Simulation summary

FeCo (P-3m1, trigonal), biaxially strained by -1% in the (10-10) plane by MACE-MPA-0 (machine-learned potential) → volume 11.7 Å³ per atom; vs measured: unstrained FeCo (Pm-3m): volume = 11.66 Å³/atom (diffraction)
Mg₃HgS₂Se₂ (P3m1, trigonal) by r2SCAN+D3(BJ) → shear modulus (Hill average) 16.88 GPa, Young's modulus (Hill average) 46.00 GPa, elastic constant C11 80.69 GPa, elastic constant C12 48.31 GPa, elastic constant C13 39.48 GPa
C54 titanium disilicide, [001] axis strained uniaxially by +2% by DFT-PBEsol → longest distance from Ti to its first shell of neighbours 2.758 Å, mean transverse strain -0.279 %
MoHfSe₂Te₂ (P2/m, monoclinic) by DFT-r2SCAN → formation energy -0.68 eV per atom
SnSi₅Ge₆ (C2, monoclinic), [010] axis strained uniaxially by +3% by AM05 → calculated smallest direct gap 0.387 eV
Mn₂KRb₂O₄ (Cmcm, orthorhombic) by PBE+U → magnetic moment 0.78 μB per atom
SrNb3S6 (R3m) by DFT-PBE → volume 19.7 Å³ per atom
TaSiC₂ (Pm, monoclinic), biaxially strained by -2% in the (001) plane by DFT (LDA) → density of states within about 0.4 eV of the Fermi level 0.281 states/eV per atom, mean in-plane stress, positive in tension -8.741 GPa
PbAg₂GeO₄ (P-3m1, trigonal), at 4 GPa by revPBE → calculated band gap 0.00 eV
Cu₄OCl₂ (I4/mmm, tetragonal), at 9 GPa by PET-OMat-S (machine-learned potential) → volume 13.6 Å³ per atom
GaBN₂ (P3m1, trigonal) by DFT (LDA) → volume 8.6 Å³ per atom
In3PAs2 (P3m1), +3% biaxial strain in the (0001) plane by RPBE → volume 31.2 Å³ per atom
ordered ZnCl₁.₅Br₀.₅ (P3m1, trigonal) by DFT (LDA) → calculated band gap 2.92 eV
CoPd2NiGe4 (Pm) by DFT (LDA) → density of states within about 0.2 eV of the Fermi level 0.314 states/eV per atom, shear modulus (Hill average) 63.45 GPa, Young's modulus (Hill average) 168.8 GPa, Poisson's ratio (Hill average) 0.330, longitudinal speed of sound in a polycrystal 5.216 km/s, transverse speed of sound in a polycrystal 2.627 km/s
ordered AlP₀.₅As₀.₅ (R3m, rhombohedral), biaxially strained by -2.4% in the (0001) plane by GFN1-xTB (tight binding) → energy relative to the unstrained cell 12.04 meV/atom, mean in-plane stress, positive in tension -3.891 GPa
high quartz (silica), at 6 GPa by DFT-PBE → volume 13.6 Å³ per atom; vs measured: SiO2 (P6222) at ambient pressure: volume = 13.23 Å³/atom (diffraction)
InGa6As7 (R3m) by PET-MAD-S 1.6+D3(BJ) (machine-learned potential) → shear modulus (Hill average) 38.04 GPa, Young's modulus (Hill average) 95.10 GPa, elastic constant C11 119.8 GPa, elastic constant C12 37.83 GPa, elastic constant C13 30.30 GPa, elastic constant C33 134.2 GPa
Sr2ZrTiO6 (Pmm2) by DFT-r2SCAN (remark: doubtful: it includes the strain energy of another functional's geometry) → formation energy -3.52 eV per atom
B₄PAs₂Sb (Pmm2, orthorhombic) by PET-OMAD-S (machine-learned potential) → formation energy 0.01 eV per atom
rock-salt cadmium telluride (Fm-3m, cubic) by DFT-PBEsol → density 7.386 g/cm³, mean distance to the nearest neighbour 2.999 Å, lattice constant a 5.999 Å, mean distance from the Cd site to its 6 nearest neighbours 2.999 Å; vs measured: CdTe (cubic, F-43m): density = 5.86 g/cm³
WZrO₅ (Pmm2, orthorhombic), at 20 GPa by HSE06@PBE → calculated band gap 2.22 eV
ordered Zr₀.₅Ti₀.₅O₂ (Cm, monoclinic), uniaxial [010] strain of +1.6%, laterally clamped by DFT-PBEsol (remark: doubtful) → hole mass (harmonic mean over directions) 6.269 m_e
ZrRuSr₂O₆ (I4/m, tetragonal) by MACE-MPA-0 (machine-learned potential) → volume 13.5 Å³ per atom
SnTi₂Pb₃O₉ (P4/mmm, tetragonal), at 12 GPa by HSEsol → calculated smallest direct gap 2.837 eV
löllingite-type ruthenium diarsenide, [010] axis strained uniaxially by +1.5% by DFT-PBE → volume 17.5 Å³ per atom; vs measured: unstrained RuAs2 (Pnnm): volume = 16.61 Å³/atom (diffraction)
AlGaSc₂O₆ (P-6m2, hexagonal), uniaxial [1-100] strain of -2.25%, laterally clamped by SCAN → electron effective mass 0.59 electron masses
In₂Ni₃Ag₃Sb₂ (Pmm2, orthorhombic) by DFT (LDA) → volume 18.4 Å³ per atom
Nb2PtPdSi2 (Pmn21), +2% biaxial strain in the (001) plane by DFT-PBEsol → volume 15.2 Å³ per atom
PdPTe (Cm, monoclinic) by DFT (LDA) → volume 19.2 Å³ per atom
CrW₇N₈ (P3m1, trigonal) by SevenNet-l3i5 (machine-learned potential) (remark: without LO-TO splitting) → highest zone-center phonon 605 cm⁻¹
Ba3PbTa2O9 (P63/mmc) by MACE-MPA-0 (machine-learned potential) (remark: without LO-TO splitting) → highest zone-center phonon 796 cm⁻¹
KCuCl3 (Pm-3m) by revPBE+D3(BJ) → density of states within about 0.2 eV of the Fermi level 0.319 states/eV per atom